According to DFT-PBEsol, alpha-NaVO2 (+3% biaxial strain in the (001) plane, other dimensions held) (remark: not the ground state; without LO-TO splitting) has a highest-frequency Γ mode without LO–TO splitting of 496 1/cm.

According to DFT (r2SCAN), orthorhombic MgSnSiO5 (No. 38) (+0.8% uniaxial strain along [001]) has a CBM effective mass of 0.38 m_0.

At the DFT (LDA) level, cubic lead titanate (remark: without LO-TO splitting) shows a highest-frequency Γ mode without LO–TO splitting of 519 1/cm. When PbTiO3 (tetragonal perovskite, P4mm) is measured, the highest zone-centre phonon is 626.8 cm⁻¹ (ceramic, 300 K, unpolarised Raman).

According to HSEsol, cubic Mg4TiN4 (No. 215) has a calculated direct band gap of 3.954 eV.